DFT results

At the r2SCANh level, delta-NaAsSe2 shows an a-axis length of 5.866 angstrom, a lattice parameter b of 24.452 angstrom and a lattice constant c of 11.976 angstrom. Experimentally, NaAsSe2 (Pbca) has a = 5.83, b = 24.27, c = 11.82 Å (diffraction, on the paper's own axes).
At the HSEsol level, orthorhombic CsGeB3O7 (space group Pna2_1, #33) shows an a-axis length of 9.523 angstrom, a lattice parameter b of 9.817 angstrom and a lattice constant c of 6.985 angstrom. Experiment gives CsGeB3O7 (Pna21) a = 9.542, b = 9.823, c = 7.009 Å (293 K, diffraction, on the paper's own axes).
At the LDA level, bcc potassium metal shows an a-axis length of 5.042 angstrom. When it is measured, a = 5.34 Å (bcc, 298 K).
At the optB86b-vdW level, TaCl4 (space group C2/m) shows an a-axis length of 11.768 angstrom, a lattice parameter b of 6.764 angstrom, a lattice constant c of 8.201 angstrom and an angle β between lattice vectors a and c of 131.75 degrees. When TaCl4 (C2/m) is measured, a = 11.898, b = 6.775, c = 8.145 Å (diffraction cell quoted from ICSD 402406, on the paper's own axes).
According to OFR2, α-elemental tin has an a-axis length of 6.521 angstrom. Measurements on it find a = 6.491 Å (α, diamond, 298 K).
At the BLYP level, Th3Si2 (space group P4/mbm) shows an a-axis length of 7.980 angstrom and a lattice constant c of 4.254 angstrom. As measured, it has a = 7.835, c = 4.154 Å (tetragonal).
At the PBE level, thortveitite-type manganous pyrophosphate (space group C2/m, #12) shows an a-axis length of 6.721 angstrom, a lattice parameter b of 8.633 angstrom, a lattice constant c of 4.603 angstrom and an angle β between lattice vectors a and c of 103.28 degrees. In the lab, it shows a = 6.62, b = 8.578, c = 4.538 Å (powder, 296 K, X-ray diffraction, on the paper's own axes).
At the optB86b-vdW level, elemental silicon shows an a-axis length of 5.457 angstrom. As measured, it has a = 5.43 Å (298 K).
At the PBEsol level, B2 YMg (space group Pm-3m) shows an a-axis length of 3.759 angstrom. Experimentally, YMg (Pm-3m) has a = 3.797 Å (diffraction).
At the LDA level, AlB2-type vanadium diboride shows an a-axis length of 2.958 angstrom and a lattice constant c of 2.962 angstrom. In experiments on it, a = 2.998 Å.
At the AM05 level, chalcopyrite-type ZGP shows an a-axis length of 5.433 angstrom and a lattice constant c of 10.718 angstrom. As measured, it has a = 5.467, c = 10.715 Å (chalcopyrite).
According to rVV10, rock salt europium(II) selenide (space group Fm-3m, #225) has an a-axis length of 6.113 angstrom. In the lab, EuSe (Fm-3m) shows a = 6.19 Å (NaCl type, 298 K).
At the PBE0 level, B11 TiAu shows an a-axis length of 3.288 angstrom and a lattice constant c of 6.176 angstrom. In the lab, it shows a = 3.33 Å (TiCu type (B11), room-temperature phase).
At the HSE06 level, orthorhombic gadolinium scandium oxide shows an a-axis length of 5.738 angstrom, a lattice parameter b of 7.953 angstrom and a lattice constant c of 5.477 angstrom. In the lab, it shows a = 5.745, b = 7.931, c = 5.481 Å (orthorhombic perovskite, Pnma setting, powder X-ray diffraction, on the paper's own axes).
At the OFR2 level, CaMg2 (space group P63/mmc) shows an a-axis length of 6.183 angstrom and a lattice constant c of 9.941 angstrom. When it is measured, a = 6.23 Å (hP12).
According to r2SCANh, orthorhombic CsPbBr3 (space group Pnma) has an a-axis length of 8.454 angstrom, a lattice parameter b of 11.804 angstrom and a lattice constant c of 8.128 angstrom. Measurements on CsPbBr3 (Pnma) find a = 5.874 Å (perovskite, on the paper's own axes).